Computed values

compound	symmetry	case	method	result	experiment
orthorhombic Au3Hf	Pmmn	-	G0W0 from r²SCAN	hot-electron lifetime at 2 eV (G0W0) 8.3 fs; G0W0 electron inelastic scattering length at 2 eV 2.0 nm; G0W0 electron inelastic scattering length at 5 eV 0.9 nm; G0W0 hole lifetime at 2 eV 9.0 fs; hole λ_inel (2 eV, G₀W₀) 5.0 nm	-
tetragonal Al8CoHf2	P4/mmm	-	G0W0 from r²SCAN	hot-electron lifetime at 2 eV (G0W0) 9.0 fs; G0W0 electron inelastic scattering length at 2 eV 4.3 nm; G0W0 electron inelastic scattering length at 5 eV 1.1 nm; G0W0 hole lifetime at 2 eV 8.3 fs; hole λ_inel (2 eV, G₀W₀) 2.6 nm	-
tetragonal SnZrMg2	P4/mmm	-	DFT-r2SCAN	ratio of the second-largest to the largest principal plasma energy 1; solar absorptivity of a planar surface 48 %; light transmittance τv of a layer of thickness 10 nm under daylight illumination 31 %; plasmonic figure of merit −ε′/ε″ at 633 nm 0.00; R(633 nm) 51 %; polarised reflectance contrast ΔR at 633 nm 15 points	-
rhombohedral Au3K3Sb2	R-3m	-	DFT-r2SCAN	cell volume per atom 30.6 A^3/atom	volume 29.83 Å³/atom (diffraction)
β-yttrium(III) fluoride	-	(010) face	DFT-r2SCAN	specific surface energy 0.65 J/m2	-
tetragonal Mo8W	I4/mmm	-	DFT-r2SCAN	shear modulus μ 131 GPa; elastic modulus 339 GPa	-
orthorhombic InMgAgSe3	C2221	-	DFT-r2SCAN	magnetic moment per atom 0.00 μB per atom	-
NbNiP2	Pnma	-	r²SCAN, from the optical spectrum	ωp,intra 2.78 eV	-